Computed values

SevenNet-0 (machine-learned potential) gives zirconium oxide sulfide (ZrOS) in I-4m2 (remark: without LO-TO splitting) a top zone-centre optical mode of 505 1/cm.
PBE+D3 predicts that Au2RbKO4 in Amm2 (under biaxial strain of -2% in the (001) plane) (remark: doubtful: it relaxed to a cell whose proportions differ from the given one's by over 8%) has an energy relative to the unstrained structure of 4.871 meV per atom and a mean in-plane normal stress in the tension-positive convention of -1.993 GPa.
PET-MAD-S 1.6+D3(BJ) (machine-learned potential) predicts that Sn3TiS6Se2 in Cm (under biaxial strain of -2.4% in the (001) plane) has an energy relative to the unstrained structure of 9.303 meV per atom and a mean in-plane normal stress in the tension-positive convention of -2.787 GPa.
r²SCAN gives Sb5Al2P2As5 in R3m a calculated band-gap energy of 0.0 eV.
r²SCAN predicts that silicon dioxide (SiO2) in I4_1/amd has a calculated minimum direct energy gap of 7.721 eV. When SiO2 (P42/mnm) is measured, the optical gap is 8.75 eV (single crystal, 290 K, optical absorption threshold).
GGA-PBE gives B2 CoAl a mean density of states in a window of roughly ±0.2 eV centred on EF of 0.425 states/eV per atom, a modulus of rigidity (Hill average) of 109.7 GPa, a VRH Young's modulus of 273.5 GPa, a C11 of 280.0 GPa, a C12 of 129.8 GPa and a C44 of 141.3 GPa. Measurements on CoAl (Pm-3m) find a Young's modulus of 294 GPa (B2).
SevenNet-l3i5 (machine-learned potential) predicts that MgSiP2 in Pna21 has an atomic volume of 21 Å³ per atom. In experiments on MgSiP2 (I-42d), the volume is 20.65 Å³/atom (diffraction).
r²SCAN gives Ca3H2I4 in I4/mmm (at p = 3 GPa) a ΔV/V0 of -13.76 %.
GGA-PBE gives SiGe9 in Cm an atomic volume of 24 Å³ per atom.
LDA (VWN) gives Nb2Ta2AsP3 in Pmm2 (uniaxially strained by +2.4% along [100]) (remark: doubtful: the k-mesh, or the interpolation on it, may be too coarse) a mean density of states in a window of roughly ±0.2 eV centred on EF of 0.124 states/eV per atom.
PBE+D3(BJ) predicts that platinum(IV) sulfide (PtS2) in P-3m1 (uniaxially strained by -0.5% along [11-20]) has a mean transverse normal strain of 0.274 %.
GGA-PBEsol gives LiCl in P63mc a calculated band-gap energy of 5.8 eV. Experimentally, LiCl (Fm-3m) has an optical gap of 8.6 eV (lowest absorption peak).
PET-OMat-S (machine-learned potential) predicts that cubic perovskite lanthanum aluminum oxide (uniaxially strained by +0.8% along [111]) has an energy relative to the unstrained structure of 0.774 meV per atom and a σ (uniaxial, tension positive) of 2.783 GPa.
PET-OMAD-S (machine-learned potential) gives In2BAs3 in P3m1 (under biaxial strain of +1% in the (0001) plane) an energy relative to the unstrained structure of 1.584 meV per atom and a mean in-plane normal stress in the tension-positive convention of 1.085 GPa.
r2SCAN+D3(BJ) predicts that a free-standing 2D crystal of calcium diiodide (CaI2) has an electron affinity of 2.7 eV.
DFT-LDA gives Ba2ScTaO6 in P4/mmm (remark: doubtful) an electron band mass of 0.42 m_e.
PET-OMat-S (machine-learned potential) gives NiPtMn6N2 in P4/mmm a minimum optical phonon frequency ω_min at the Γ point (imaginary modes negative) of 90.64 1/cm.
r²SCAN predicts that Y2ScIn3N6 in C2 (+2.4% uniaxial strain along [001]) has an energy relative to the unstrained structure of 6.009 meV per atom and a σ (uniaxial, tension positive) of 6.210 GPa.
RPBE gives TaLaBa2O6 in C2/m (under biaxial strain of +2% in the (001) plane) (remark: doubtful) an electron band mass of 0.81 m_e.
PBE+D3(BJ) predicts that trigonal Te in P3121 (remark: without LO-TO splitting) has a top zone-centre optical mode of 127 1/cm. As measured, Te (P3121) has a highest zone-centre phonon of 141 cm⁻¹ (Raman at room temperature).
DFT-LDA predicts that a free-standing 2D crystal of GeSSe (both in-plane lattice constants changed by -3%) (remark: without LO-TO splitting) has a top zone-centre optical mode of 385 1/cm.
r²SCAN gives MoZrGeSi3 in Amm2 a mean density of states in a window of roughly ±0.2 eV centred on EF of 0.367 states/eV per atom.
optB86b-vdW predicts that ZnCu in Pm-3m (at the lattice parameters of AuZn) has a mean density of states in a window of roughly ±0.2 eV centred on EF of 0.282 states/eV per atom and a Fermi velocity averaged over the Fermi surface of 13.24 10⁵ m/s.
PBE+U gives ReEu2B2 in Pnma a net magnetization of 2.9 Bohr magnetons per atom.